Formula, Space group, System, Theory, Remark, Result, experimental value
MnCo2Ge, Fm-3m, -2% biaxial strain in the (111) plane, DFT (LDA), -, magnetic moment 1.25 μB per atom, unstrained MnCo2Ge (Fm-3m): saturation moment per atom 1.278 μB (saturation magnetisation)
Cu₅AgW₂Ti₂, No. 99, -, BLYP, doubtful: it includes the strain energy of another functional's geometry, heat of formation 0.12 eV per atom, -
C₈H₆O₄, No. 2, -, rev-vdW-DF2, -, average volume per atom 9.4 Å3/atom, "volume 9.85 Å³/atom (298 K, diffraction)"
okayamalite (Ca₂B₂SiO₇), -, -2% [100] uniaxial strain, DFT (r2SCAN), -, m_e* 0.59 m_0, -